{"compound": "greenockite (CdS)", "method": "PBE0", "ε(0)": 8.6, "experiment": "static permittivity 9.4 (low frequency)"}
{"compound": "CdCl2-type NiI2", "space_group": "R-3m", "method": "RPBE", "ε(0)": 6.9, "experiment": "static permittivity 8 (in the basal plane, infrared reflectivity)"}
{"compound": "rhombohedral NdAlO3", "method": "r²SCAN+D3", "ε(0)": 22.5, "experiment": "static permittivity 22.5 (rhombohedral, microwave frequencies)"}
{"compound": "T′-Nd2CuO4", "space_group": "I4/mmm", "method": "r²SCAN+rVV10, with HSE06's ε∞", "ε(0)": 15.5, "experiment": "static permittivity 19.3 (single crystal, in the basal plane, 300 K, infrared reflectance)"}
{"compound": "β-Ga2O3", "space_group": "C2/m, no. 12", "method": "PBE0", "ε(0)": 10.8, "experiment": "static permittivity 10 (β, monoclinic)"}
{"compound": "inverse spinel MgFe2O4", "space_group": "Imma, no. 74", "method": "r²SCAN+D3, with HSE06's ε∞", "remark": "D3 may have made this false", "ε(0)": 15.7, "experiment": "MgFe2O4 (Fd-3m): static permittivity 8.5 (298 K)"}
{"compound": "HoFeO3", "space_group": "Pnma", "method": "DFT-PBEsol", "ε(0)": 56.8}
{"compound": "rocksalt MgS", "space_group": "Fm-3m, no. 225", "method": "BLYP", "ε(0)": 20.6, "experiment": "static permittivity 11 (rock salt)"}